Simulation summary

In the lab, YAlO3 (P63/mmc) at ambient pressure shows a volume of 12.34 Å³/atom (diffraction).
Q: What does DFT (LDA) give for YAlO3 in R-3c (pressure: 2.5 GPa)?
A: The atomic volume is 9.7 A^3/atom.

Task: estimate the DFT-r2SCAN result for VPdTe2S2 in P2/m.
Answer: enthalpy of formation -0.42 eV atom⁻¹

Task: estimate the PBE+U result for La2PbSnO6 in R-3.
Answer: minimum optical phonon frequency ω_min at the Γ point (imaginary modes negative) 73.63 cm^-1

Task: estimate the PET-OMat-S (machine-learned potential) result for Bi3P in Cm.
Answer: enthalpy of formation 0.12 eV atom⁻¹